Simulation summary

compound; symmetry; case; theory; remark; result; measured
BaSr2MgTe4; No. 2; -; LDA; doubtful: it includes the strain energy of another functional's geometry; E_rel (reference: P2/m ordering, 46% unlike pairs) -20.13 meV atom⁻¹; -
Rb2TiBr5; No. 123; -; PBEsol+DMFT; -; "highest long-lived on-site d-electron moment in the paramagnetic (PM) phase 1.006 Bohr magnetons; largest instantaneous d-shell moment m_inst 1.448 Bohr magnetons"; -
RuFeCoGa; F-43m; -; HSE; -; formation energy per atom -0.4 eV per atom; -
USbSe; No. 129; -; GGA-PBEsol; -; magnetic moment per atom 0.9 μ_B/atom; saturation moment per atom 0.56 μB (5 K, spontaneous moment from easy-axis magnetisation)
PbAl2SnO6; No. 38; -; r²SCAN; -; atomic volume 11 Å^3/atom; -
Sr2LuIn3O8; No. 166; -; DD-r2SCANH; -; calculated band-gap energy 4.7 eV; -
C4H6O2; No. 43; external pressure of 2 GPa; r2SCAN+D3(BJ); -; calculated E_g^dir 5.302 eV; -
LiNbFeSn; No. 216; -; WC; -; directional harmonic mean hole mass ⟨1/m_h*⟩⁻¹ 0.892 mₑ; -
Cu2TiS2Te; No. 44; -; WC; -; directional harmonic mean hole mass ⟨1/m_h*⟩⁻¹ 0.564 mₑ; -
La4PdAg3; No. 25; -0.75% (001) biaxial strain; BLYP; -; D(E) averaged from about 0.2 eV below to about 0.2 eV above E_F 1.018 states/eV per atom; -
SrMgLa2O5; Immm; -; r²SCAN; doubtful; conduction-band effective mass 1.06 mₑ; -
Ge2Si11C; No. 44; +2.4% (100) biaxial strain, out-of-plane dimension fixed; GGA-PBEsol; -; "D(E) averaged from about 0.4 eV below to about 0.4 eV above E_F 0.080 states/eV per atom; total energy per atom referenced to zero strain 15.13 meV atom⁻¹; direction-averaged in-plane stress σ_ip (positive for tension) 5.145 GPa"; -
Re3Si; No. 225; -; HSEsol; -; "D(E) averaged from about 0.2 eV below to about 0.2 eV above E_F 0.476 states/eV per atom; Fermi-surface average of v_F 4.718 10⁵ m/s; G_VRH 72.73 GPa; Young's modulus (Voigt–Reuss–Hill average) 204.6 GPa; single-crystal elastic constant C11 463.6 GPa; single-crystal elastic constant C12 317.4 GPa"; -
FeTi2S4; No. 216; +3% (111) biaxial strain, out-of-plane dimension fixed; GGA-PBEsol; -; magnetic moment per atom 0.0 μ_B/atom; -
HgI; I4/mmm; -1% biaxial strain in the (001) plane; evGW0@r2SCAN; -; calculated E_g^dir 3.250 eV; -
ordered Rb0.8Na0.2I; No. 71; -; HSE; -; calculated E_g^dir 4.721 eV; -
Ge2H6O2S; No. 63; under uniaxial strain of -1.5% in the [010] direction; r2SCAN+D3(BJ); doubtful; directional harmonic mean hole mass ⟨1/m_h*⟩⁻¹ 1.438 mₑ; -
Zn2Si2P3Sb; No. 5; -; GGA-PBEsol; -; formation energy per atom -0.2 eV per atom; -
InGaO3; No. 169; under uniaxial strain of -2% in the [0001] direction; HSE; -; average Poisson strain 0.786 %; -
WRuCu; No. 107; -; r2SCAN+rVV10; -; atomic volume 14 Å^3/atom; -
In3GaAl6As6Sb4; C2; +2% uniaxial strain along [100]; GGA-PBEsol; -; calculated band-gap energy 0.6 eV; -
Hg5Mg2Se7; No. 166; -; r²SCAN; -; formation energy per atom -0.5 eV per atom; -
La2AgAuO4; P-1; -1% uniaxial strain along [010]; PET-MAD-S 1.6 (machine-learned potential); -; "total energy per atom referenced to zero strain 0.471 meV atom⁻¹; σ (uniaxial, tension positive) -0.800 GPa"; -
NiSeTe; P213; -; LDA+U; -; atomic volume 18 Å^3/atom; -
ZrTaNb6; Amm2; +2.4% shear strain between [001] and [010]; PBEsol+DMFT; -; "highest long-lived on-site d-electron moment in the paramagnetic (PM) phase 0.173 Bohr magnetons; largest instantaneous d-shell moment m_inst 1.755 Bohr magnetons; quasiparticle mass renormalisation 1.097"; -
Y4ScP5; No. 87; -; OFR2; -; atomic volume 22 Å^3/atom; -
InAl2P3; No. 12; external pressure of 1.5 GPa; GGA-PBEsol; doubtful; directional harmonic mean hole mass ⟨1/m_h*⟩⁻¹ 0.336 mₑ; -
C2H8N6NiS2; No. 14; external pressure of 4 GPa; optB88-vdW; doubtful; conduction-band effective mass 2.55 mₑ; -
CaLaScCu6; P6/mmm; -; PBEsol+U; -; D(E) averaged from about 0.4 eV below to about 0.4 eV above E_F 0.616 states/eV per atom; -
Ba4PtSeI2; No. 10; -; mBEEF; -; D(E) averaged from about 0.2 eV below to about 0.2 eV above E_F 0.607 states/eV per atom; -
Fe4NiAl5; No. 123; -; MACE-MPA-0 (machine-learned potential); -; lowest ω_opt(Γ) (< 0 if imaginary) 104.3 cm⁻¹; -
CdHg3Ge2Si2P8; No. 5; -; PET-OMAD-S (machine-learned potential); -; atomic volume 22 Å^3/atom; -